Simulation summary

compound	space group	case	theory	remark	result	measured
hexagonal boron nitride	-	+1% biaxial strain in the (0001) plane, other dimensions held	non-SCC DFTB+LJ (tight binding)	-	electron effective mass 0.59 mₑ	-
tantalum monophosphide	I4_1md, #109	+2.25% shear strain between [100] and [001]	PET-OMAD-S (machine-learned potential)	-	energy relative to the unstrained structure 2.544 meV atom⁻¹; shear stress σs 2.365 GPa	-
Ta2TiVC4	C2/m	-	DFT (PBEsol)	-	E_f -0.69 eV atom⁻¹	-
TaTiSiGe	Pmmn, #59	-	r2SCAN meta-GGA	-	V/N 15.7 Å³ per atom	-
Na2AgBi3S6 (sodium silver bismuth sulfide)	C2/m, #12	+1% biaxial strain in the (001) plane, other dimensions held	DFT-LDA	-	electron effective mass 0.21 mₑ	-
Ga2AlP3	Imm2	-	DFT (PBE)	-	bulk modulus B 78 GPa	-
Ni-Cu-Al compound Ni2CuAl	P3m1, #156	-	DFT (PBE)	doubtful: the result may have an error that comes from the set-up or the analysis	Al-site bond distance averaged over the first neighbor shell 2.606 angstrom	-
indium metal	P6/mmm, #191	-	DFT-LDA	-	V/N 25.5 Å³ per atom	In (I4/mmm): volume = 26.02 Å³/atom (diffraction)
PbSn4S5	I4/mmm	-1% uniaxial strain along [110]	DFT (PBEsol)	-	V/N 23.8 Å³ per atom	-
ZrHf2S6	-	sheet	r2SCAN+rVV10	-	hole effective mass (harmonic mean over directions) 0.265 mₑ	-
ordered Mg0.5Zn0.5Se	R-3m, #166	+1% uniaxial strain along [0001]	DFT (PBE)	-	cell parameter a 3.842 angstrom; unit-cell parameter c 19.03 angstrom; density 5.073 g/cm³; average nearest-neighbor distance 2.712 angstrom; minimum first-shell coordination distance d_min of Se 2.696 angstrom; longest Se bond length in the first coordination shell 2.757 angstrom	-
chromous chloride	Pnn2, #34	-2.4% biaxial strain in the (001) plane	DFT (PBE)	doubtful	electron effective mass 1.99 mₑ	-
NbW3S7Se	P3m1, #156	-	r2SCAN+D3(BJ)	-	cell parameter a 3.223 angstrom; unit-cell parameter c 24.79 angstrom; density 7.058 g/cm³; average nearest-neighbor distance 2.431 angstrom; minimum first-shell coordination distance d_min of S 2.407 angstrom; longest S bond length in the first coordination shell 2.446 angstrom	-
TaVCo4	F-43m	-2.4% uniaxial strain along [001]	DFT-LDA	-	calculated VBM–CBM gap 0.00 eV	-
K2InFeF6 (potassium indium iron fluoride)	Fm-3m, #225	-	PBE+U	-	E_f -2.68 eV atom⁻¹	-
Ga2AlSb3 (gallium aluminum antimonide)	Imm2, #44	-	DFT (PBE)	doubtful: the gap is so narrow that the bands may be inverted	hole effective mass (harmonic mean over directions) 0.040 mₑ	-
ordered W0.5Mo0.5SeTe	P-6m2, #187	+1.2% biaxial strain in the (0001) plane	rev-vdW-DF2	-	relative change in the (0001) interplanar spacing -0.586 %	-
Fe-Pt-Pd compound FePtPd2	Fm-3m, #225	at 4 GPa	DFT (PBEsol)	-	V/N 14.1 Å³ per atom	-
joegoldsteinite (manganese thiochromite)	-	-	DFT (PBE)	not the ground state	density 3.680 g/cm³; average nearest-neighbor distance 2.394 angstrom; cell parameter a 10.12 angstrom; mean distance between the manganese site and the 4 closest atoms 2.382 angstrom	a = 10.129 Å (spinel)
ordered Sn0.125Si0.375Ge0.5	Pmm2, #25	+1% biaxial strain in the (001) plane	PET-OMat-S (machine-learned potential)	-	V/N 24.0 Å³ per atom	-
W2Mo2S7Se	P3m1	-1% biaxial strain in the (0001) plane	DFT-LDA	-	calculated VBM–CBM gap 0.61 eV	-
Co-Pt-Ni compound CoPt2Ni	P3m1, #156	-	DFT-LDA	-	magnetic moment per atom 0.79 μB per atom	-
rock-salt hafnium mononitride	-	-	DFT-LDA	-	cell parameter a 4.465 angstrom; density 14.36 g/cm³; average nearest-neighbor distance 2.233 angstrom	a = 4.525 Å (rock-salt), density = 13.94 g/cm³ (cubic, theoretical density)
Au-Cu-Sn compound AuCuSn8	C222, #21	+1% uniaxial strain along [010], other dimensions held	DFT (PBE)	doubtful: the k-mesh, or the interpolation on it, may be too coarse	average nearest-neighbor distance 2.830 angstrom; minimum first-shell coordination distance d_min of Sn 2.812 angstrom; longest Sn bond length in the first coordination shell 3.143 angstrom	-